Simulation summary

VAsF (Cmmm)
functional: DFT-PBEsol
volume: 14.7 Å³ per atom

Na2Bi2O3Se (Imm2)
functional: MACE-MPA-0 (machine-learned potential)
volume: 21.5 Å³ per atom

GaAs (P4/mmm, No. 123)
functional: DFT-PBEsol
volume: 19.2 Å³ per atom
measured: GaAs (F-43m): volume = 22.59 Å³/atom (diffraction)

hcp Cu (P63/mmc)
functional: SCAN
volume: 11.4 Å³ per atom
measured: Cu (Fm-3m): volume = 11.58 Å³/atom (diffraction)

Pt4SSe4Te3 (Cm, No. 8)
functional: PBE+D3(BJ)
volume: 21.2 Å³ per atom

Ge (Ia-3, No. 206), at a pressure of 8 GPa
functional: rSCAN
volume: 19.2 Å³ per atom
measured: Ge (Fd-3m) at ambient pressure: volume = 22.63 Å³/atom (298 K, diffraction)

LuSbPNF2 (Pm, No. 6), +0.8% isotropic strain within the (010) plane
functional: PET-OMat-S (machine-learned potential)
volume: 18.6 Å³ per atom

rock-salt TlI
functional: DFT (LDA)
volume: 38.2 Å³ per atom
measured: TlI (Pm-3m): volume = 36.99 Å³/atom (diffraction)